DFT results

In6Se3S2 [R-3m]; r2SCAN+rVV10 (remark: metallic, and in good metals electrons carry most of the heat); B/G: 2.35; vl: 3.37 km s⁻¹; S-wave velocity VS: 1.76 km s⁻¹; mean acoustic wave velocity: 1.97 km s⁻¹; θ_Debye: 200 K; minimum lattice thermal conductivity κ_min: 0.45 W m-1 K-1
Nb4Rh5Zn [P4/mmm]; DFT-r2SCAN; bandwidth of hyperbolic dispersion: 0.00 eV; ⟨ε2^inter⟩ (800–2500 nm): 30
Ruddlesden–Popper Sr4Ru3O10 [Cmce, No. 64]; DFT-r2SCAN; TC: 432 K; mean-field transition temperature TMF: 743 K; Weiss temperature: 734 K; energy span of the magnon dispersion: 459 meV; vs measured: Curie temperature = 105 K (by magnetisation measurements); Sr4Ru3O10 (Pbam): Curie-Weiss temperature = 105 K (in the basal plane, Pauli susceptibility subtracted, field 0.1 T, magnetic susceptibility)
rhombohedral Li2TlBiBr6 [R-3, No. 148]; r2SCAN+rVV10; enthalpy of formation: -1.19 eV/atom
cubic Mg8Pt4B [Fd-3m, No. 227]; DFT-r2SCAN; unscreened Drude plasma energy: 3.12 eV; energy of the lowest plasmon mode: 8.37 eV; Q_LSP (−ε′/ε″) at 633 nm: 0.41; absorptance averaged over the solar spectrum in the opaque limit: 33 %; daylight transmittance of a 10 nm film: 24 %; ⟨ε2^inter⟩ (800–2500 nm): 60
LaZnZr2N4 [Cmcm]; DFT-r2SCAN; real relative permittivity (n² − k²) at 633 nm: 4.6; imaginary permittivity ε″ at 633 nm: 3.7
tetragonal Cs4LiNp3O12 [I4/mmm, No. 139]; r2SCAN+U; mean Bader charge on cesium atoms: 0.85 e; mean Bader charge on lithium atoms: 0.95 e; mean Bader charge on neptunium atoms: 2.85 e; mean Bader charge on oxygen atoms: -1.08 e
monoclinic La6RuPd2 [P21/c, No. 14]; DFT-r2SCAN; size of the Pd NMR quadrupolar coupling CQ: 130 MHz; highest nuclear quadrupole resonance frequency of palladium: 37.3 MHz